Simulation summary

Within HSE06+D3(BJ), TiMoS$_{2}$Se$_{2}$ (P3m1, no. 156) (-1.5% uniaxial strain along [11-20]) is found to have a volume of 18.3 Å³ per atom. MnFePt2Ni4 (Pmm2) (-0.8% biaxial strain in the (001) plane) was studied in BEEF-vdW, where its magnetic moment equals 1.23 μB per atom. YTi2Ge4 (Immm) was studied in HSE06, where its calculated band gap equals 0.00 eV. Fe6Si (R-3m) was studied in MACE-MPA-0 (machine-learned potential) (remark: without LO-TO splitting), where its highest zone-center phonon equals 292 cm⁻¹. Nb$_{6}$Cr$_{5}$Ni (Immm, no. 71) was studied in HSE06, where its calculated band gap equals 0.00 eV. Within PBEsol, TaV$_{5}$C$_{4}$ (P4/m, no. 83) is found to have a density of states within about 0.2 eV of the Fermi level of 0.526 states/eV per atom, a shear modulus (Hill average) of 166.6 GPa, a Young's modulus (Hill average) of 422.3 GPa, an elastic constant C11 of 545.1 GPa, an elastic constant C12 of 187.7 GPa and an elastic constant C13 of 190.1 GPa. Cs$_{3}$ClBr$_{2}$ (P$\bar{3}$m1, no. 164) was studied in HSE06, where its elastic constant C33 equals 16.26 GPa, its elastic constant C44 equals 8.42 GPa, its Poisson's ratio (Hill average) equals 0.290, its longitudinal speed of sound in a polycrystal equals 2.346 km/s, its transverse speed of sound in a polycrystal equals 1.276 km/s and its elastic Debye temperature equals 117.0 K. In experiments on unstrained MgSiO3 (clinoenstatite, P21/c), the refractive index is 1.66 (at 589 nm). akimotoite (MgSiO3) (R-3) (-1.5% uniaxial strain along [1-100]) was studied in HSE06+BSE, where its refractive index at 589 nm with excitons equals 1.787. Within r2SCAN, W$_{3}$MoO$_{12}$ (Pmm2, no. 25) (at 4 GPa) is found to have a longest distance from W to its first shell of neighbours of 1.891 Å and a change in volume of -2.390 %. Y$_{2}$PdMn$_{3}$Ga$_{4}$ (P$\bar{4}$m2, no. 115) was studied in LDA, where its magnetic moment equals 0.92 μB per atom. Au3CoIn2 (P3m1) was studied in PBEsol, where its formation energy equals 0.13 eV per atom. Measurements on C8H4Cl2N2 (C2/c) find a volume of 12.25 Å³/atom (120 K, diffraction). Within r2SCAN+D3(BJ)-ATM, C$_{8}$H$_{4}$Cl$_{2}$N$_{2}$ (C2/c, no. 15) is found to have a volume of 12.1 Å³ per atom.